{"compound": "La2PtO4", "space_group": "I4/mmm", "method": "MACE-MPA-0 (machine-learned potential)", "volume per atom [Å^3/atom]": 15.3}
{"compound": "Ni4SnSi", "space_group": "P-6m2", "method": "SevenNet-l3i5 (machine-learned potential)", "volume per atom [Å^3/atom]": 12.4}
{"compound": "MgZn7O8", "space_group": "Pm", "system": "+1.6% equibiaxial strain in (010)", "method": "rigid-ion Morse (force field)", "volume per atom [Å^3/atom]": 11.8}
{"compound": "hexagonal-diamond Ge", "method": "GFN1-xTB (tight binding)", "volume per atom [Å^3/atom]": 24.3, "measured": "Ge (Fd-3m): volume = 22.64 Å³/atom (298 K, diffraction)"}
{"compound": "TiAlAs", "space_group": "Fdd2", "system": "+1.2% equibiaxial strain in (001)", "method": "DFT (PBE)", "volume per atom [Å^3/atom]": 16.3}
{"compound": "Li2TiMoO6", "space_group": "P4/mmm", "system": "at 20 GPa", "method": "DFT (PBE)", "volume per atom [Å^3/atom]": 10.5}
{"compound": "GeSiP2", "space_group": "Cm", "system": "+4.5% biaxial strain in the (010) plane", "method": "DFT (PBEsol)", "volume per atom [Å^3/atom]": 17.9}
{"compound": "VO", "space_group": "I4/mmm", "method": "DFT (PBE)", "volume per atom [Å^3/atom]": 9.8, "measured": "VO (Fm-3m): volume = 8.74 Å³/atom (diffraction)"}
{"compound": "CaF2", "space_group": "Pnma", "method": "PBE+D4", "volume per atom [Å^3/atom]": 12.9, "measured": "CaF2 (Fm-3m): volume = 13.59 Å³/atom (diffraction)"}
{"compound": "Mg2Zn3O5", "space_group": "Imm2", "system": "-0.5% equibiaxial strain in (010)", "method": "MACE-MPA-0+D3(BJ) (machine-learned potential)", "volume per atom [Å^3/atom]": 12.0}
{"compound": "TaNbO5", "space_group": "Pmn21", "method": "PET-OMAD-S (machine-learned potential)", "volume per atom [Å^3/atom]": 13.8}
{"compound": "NiAs-type MoN", "space_group": "P63/mmc", "system": "+1.5% biaxial strain in the (11-20) plane", "method": "PET-OMAD-S (machine-learned potential)", "volume per atom [Å^3/atom]": 10.0, "measured": "unstrained MoN (P63mc): volume = 10.01 Å³/atom (diffraction)"}
{"compound": "MgGePBi", "space_group": "R3m", "method": "PET-OMat-S (machine-learned potential)", "volume per atom [Å^3/atom]": 27.0}
{"compound": "CoSb3", "space_group": "Im-3", "system": "+1% uniaxial strain along [111]", "method": "r2SCAN meta-GGA", "volume per atom [Å^3/atom]": 23.3, "measured": "unstrained CoSb3 (Im-3): volume = 23.69 Å³/atom (diffraction)"}
{"compound": "Ho2VFeO6", "space_group": "P21/c", "method": "PBE+U", "volume per atom [Å^3/atom]": 11.5}
{"compound": "Pb2FeNbO6", "space_group": "P4/mmm", "method": "PET-OMat-S (machine-learned potential)", "volume per atom [Å^3/atom]": 13.3}